| Formula | Space group | Case | measured | Theory | Remark | Result |
|---|---|---|---|---|---|---|
| Cu3Se2 | P-421m | (100) surface, 9.4 Å film | - | vdW-DF2 | - | WF 5.62 eV |
| MoNbCN(11-20) slab | P3m1 | 8.8 Å film | - | GGA-PBE | - | calculated band gap Eg 0.00 eV |
| SnGeO4 | Pmn21 | - | - | HSE06 | - | calculated band gap Eg 2.82 eV |
| CoVSi(010) slab | Pnma | 7.0 Å film | - | GGA-PBEsol | - | WF 4.79 eV |
| InAu2Bi | P-6m2 | - | - | PET-MAD-S 1.6 (machine-learned potential) | - | cell volume per atom 23.9 Å^3/atom |
| ordered Sn0.5Ge0.5 | R-3m | - | - | r²SCAN | - | calculated band gap Eg 0.00 eV |
| ordered In0.5Ga0.5P(11-20) slab | P3m1 | 6.0 Å film | bulk In0.5Ga0.5P (alloy, F-43m): band gap 1.9 eV (298 K, direct, random alloy (disordered Ga/In)) | r²SCAN+D3(BJ) | - | calculated band gap Eg 1.35 eV |
| Sn2VS6 | C2/m | sheet, 2 layers | - | LDA | - | net spin moment 0.10 μ_B/atom |
| ordered Sn0.2Si0.8C | I-4m2 | neutral C monovacancy (site 1 of 3), 50-atom cell, from the pure elements | - | r²SCAN | - | defect formation energy 4.93 eV |
| HfZrW4 | F-43m | - | - | GGA-PBE | - | cell volume per atom 18.6 Å^3/atom |
| PdCo2(11-20) slab | P-3m1 | 3.9 Å film | - | GGA-PBE | - | WF 4.53 eV |
| Ga4TeSeS2 | Pm | - | - | GGA-PBEsol | doubtful | cell length c 9.240 angstrom; nearest-neighbor distance averaged over all atoms 2.376 angstrom |
| AuLi3H4O4 | Cm | sheet, 2 layers | - | MACE-MPA-0+D3(BJ) (machine-learned potential) | - | cleavage energy Ecl 1.14 J/m^2 |
| Ti3CN2(001) slab | Immm | 4.5 Å film | - | WC | doubtful: it includes the strain energy of another functional's geometry | surface energy 3.21 J/m^2 |
| monoclinic potassium chromium trifluoride | - | - | a = 5.807, b = 5.814, c = 8.587 Å (monoclinic perovskite (I112/m), 10 K, I112/m setting, neutron powder diffraction, on the paper's own axes) | GGA-PBE | - | lattice parameter b 8.811 angstrom; cell length c 5.890 angstrom; density 3.227 g cm⁻³; nearest-neighbor distance averaged over all atoms 2.151 angstrom; β (conventional cell) 132.4 deg; mean nearest-neighbour (NN) distance of chromium for a coordination number of 4 2.001 angstrom |
| ZnCdMg2O4 | P4/mmm | substitutional Na impurity at the Mg site, 1 in 8 | - | GGA-PBE | - | cell parameter a 4.472 angstrom; cell length c 4.429 angstrom; mean dopant–neighbour distance over the 6 closest atoms 2.383 angstrom; change in average atomic volume 0.146 % |